DFT results

crystal & space group & system & functional & result & measured \\
\hline
TiCuAl & Imma & - & r2SCAN & net magnetic moment 0.44 μB/atom & - \\
mercury dibromide & Pnma, no. 62 & - & r2SCAN+D4 & computed least direct gap 2.44 eV & HgBr2 (Cmc21): band gap = 3.3 eV \\
F8 Ga2 Sr3 & I4/mmm, no. 139 & - & r2SCAN+rVV10 & formation energy -3.46 eV/atom & - \\
BeB2N2 & P63/mmc & - & r2SCAN & net magnetic moment 0.00 μB/atom & - \\
Ba3 O7 Ru1 Zr1 & I4mm, no. 107 & - & r2SCAN & density 6.50 g/cm³; energy above competing phases 22 meV/atom; cohesive energy 5.98 eV/atom; states at Fermi level 0.26 per eV per atom & - \\
chromic arsenite & Pnma, no. 62 & - & r2SCAN & formation energy -1.70 eV/atom & - \\
Cl1 Cu5 O8 Y1 & Immm, no. 71 & - & r2SCAN & volume 12.7 Å³/atom & - \\
Hf1 Rh2 Sn1 & Fm$\bar{3}$m, no. 225 & - & r2SCAN & formation energy -0.80 eV/atom & - \\
Mg4 Pr1 Zn1 & R3m, no. 160 & - & r2SCAN & density 3.59 g/cm³; states at Fermi level 0.412 per eV per atom & - \\
Cs2 F6 K1 Y1 & Fm$\bar{3}$m, no. 225 & - & PBE & density 3.81 g/cm³; energy above competing phases -14 meV/atom; cohesive energy 4.69 eV/atom & - \\
La1 Mg1 Na1 Sb2 & P2$_1$/m, no. 11 & - & r2SCAN & formation energy -0.96 eV/atom & - \\
Be1 Ir1 Ta1 & Pnma, no. 62 & - & PBE & formation energy -0.43 eV/atom & - \\
BaCu2Se2 & Pnma & - & r2SCAN & density 6.47 g/cm³; energy above competing phases 1 meV/atom; cohesive energy 4.03 eV/atom & - \\
beryllium aluminium oxide & Pnma, no. 62 & - & PBE0 & computed least direct gap 9.13 eV; density 3.72 g/cm³; energy above competing phases -16 meV/atom & band gap = 9.0 eV (single crystal, 300 K, estimate from VUV reflection and luminescence excitation spectra), density = 3.69 g/cm³ (theoretical density) \\
B2 Re5 Ta1 & Amm2, no. 38 & non-spin-polarized & PBE & density 18.30 g/cm³; cohesive energy 7.77 eV/atom; states at Fermi level 0.49 per eV per atom & - \\
ZnIn9 & C2/m & no spin & r2SCAN & computed band gap 0.00 eV & - \\